Formula & Symmetry & System & Method & Remark & Result & measured \\
\hline
Ga₅P₂As₂Sb & I4̄m2 & (001) biaxial strain, ε = +2.4% & PBEsol & - & orientationally averaged effective hole mass (harmonic average) 0.081 m_0; E_strain 8.585 meV/atom; average in-plane stress (tensile positive) 2.543 GPa & - \\
MgCdGa₄O₈ & F4̄3m & (001) biaxial strain, ε = -1% & GFN1-xTB (tight binding) & - & E_strain 0.609 meV/atom; average in-plane stress (tensile positive) -0.859 GPa & - \\
InGaP2 & P3m1 & - & PBEsol & - & calculated Eg^dir 0.651 eV & InGaP2 (alloy, F-43m): band gap 1.9 eV (295 K) \\
VWCN & R3m & - & PBE & - & mean density of states in a window of roughly ±0.2 eV centred on EF 0.452 states/eV per atom; ⟨vF⟩ 4.439 10⁵ m/s; Drude plasma energy ħω_p averaged over directions 5.101 eV; basal-plane Drude plasma energy ħω_p 5.961 eV; ħω_p,c 2.644 eV; ρ × λ (directional average) 9.342 10⁻¹⁶ Ω m² & - \\
zinc-blende GaAs & F-43m & - & GFN1-xTB (tight binding) & - & cell volume per atom 24.1 Å^3/atom & volume 22.59 Å³/atom (diffraction) \\
MgCd4O5 & R3m & - & SevenNet-l3i5+D3(BJ) (machine-learned potential) & - & cell volume per atom 15.8 Å^3/atom & - \\
AlB₃N₄ & P4̄3m & uniaxial ε_[111] = +4.5%, ε⊥ = 0 & PBEsol+D3(BJ) & - & calculated VBM–CBM gap 3.27 eV & - \\
W₂MoC₃ & P6̄m2 & - & PW91 & - & mean density of states in a window of roughly ±0.2 eV centred on EF 0.177 states/eV per atom & - \\
TiWO4 & Cmmm & -2.4% biaxial strain in the (001) plane & PBE & - & longest W bond length in the first coordination shell 2.025 Å; out-of-plane strain normal to (001) 2.329 % & - \\
SnZr₂MoS₈ & P3m1 & - & GFN1-xTB (tight binding) & doubtful: it relaxed to a cell whose proportions differ from the given one's by over 8% & cell volume per atom 19.5 Å^3/atom & - \\
c-boron monophosphide & - & uniaxial [111] strain of +3% & GFN1-xTB (tight binding) & - & E_strain 11.55 meV/atom; stress along the uniaxial loading direction (positive for tension) 10.12 GPa & - \\
Cd₅ZnSSe₅ & Pm & uniaxial [010] strain of +3.6% & Stillinger-Weber (force field) & - & E_strain 8.697 meV/atom; stress along the uniaxial loading direction (positive for tension) 2.945 GPa & - \\